Calculated properties

Formula, Space group, System, Method, Remark, Result, measured
rhombohedral NaLiTa₂O₆, No. 146, -, DFT (PBEsol), -, ΔEf -2.74 eV per atom, -
YCo5, P6/mmm, -1% biaxial strain in the (0001) plane, DFT (PBEsol), -, a-axis length 4.778 angstrom; length of lattice vector c 3.925 angstrom; density ρ 8.206 g cm⁻³; average nearest-neighbour interatomic distance 2.454 angstrom; minimum first-shell distance around Y 2.759 angstrom; d_max from Y to its first coordination shell 3.092 angstrom, "unstrained YCo5 (P6/mmm): a = 4.94, c = 3.98 Å, density = 7.6 g/cm³ (X-ray density)"
HfPtS₄, -, "ultrathin sheet, ε_biax = +1% in plane", DFT (PBEsol), -, ionization potential 6.10 eV, -
fcc platinum, -, "(111) biaxial strain, ε = +1.2%", MEAM (force field), -, volume 15.2 A^3/atom, unstrained Pt (Fm-3m): volume = 15.08 Å³/atom (diffraction)
tetragonal Co₃Au₃PdZn, No. 99, -, DFT-LDA, doubtful: it includes the strain energy of another functional's geometry, ΔEf 0.12 eV per atom, -
monoclinic In₂ScGa₂AlN₆, No. 8, uniaxially strained by -0.5% along [001], DFT-LDA, -, calculated band-gap energy 1.37 eV, -
tetragonal Ga₂AlSbAs₂, No. 119, -, DFT (PBEsol), doubtful: the gap is so narrow that the bands may be crossed or inverted, calculated minimum direct band gap 0.064 eV, -
tetragonal BiBa₂NbO₆, No. 123, -, DFT (PBEsol), -, density ρ 7.175 g cm⁻³; average nearest-neighbour interatomic distance 2.242 angstrom; a-axis length 4.271 angstrom; length of lattice vector c 8.532 angstrom; avg. NN distance at the Bi site (6 neighbors) 2.208 angstrom, -
tetragonal Rh₂CoPtAl₄, No. 123, -, MACE-MPA-0 (machine-learned potential), -, elastic stiffness constant C44 96.69 GPa; Poisson's ratio νH in the Hill approximation 0.336; longitudinal wave speed cL in a polycrystal 5.794 km/s; shear sound speed (polycrystalline) 2.878 km/s; θD from elastic constants 405.4 K, -
monoclinic Na₂MnO₂F, No. 12, -, PBE+U, -, a-axis length 5.764 angstrom; b lattice parameter 2.963 angstrom; length of lattice vector c 16.38 angstrom; conventional-cell β 92.20 deg, -
WTi3O8, P2/m, at 2.5 GPa, DFT (PBEsol), -, DOS within ~0.4 eV of EF 0.393 states/eV per atom, -
triclinic Nb₄As₃P, No. 1, ordered P1 structure with 50% unlike-atom pairs, SevenNet-0 (machine-learned potential), -, ΔEf -0.69 eV per atom, -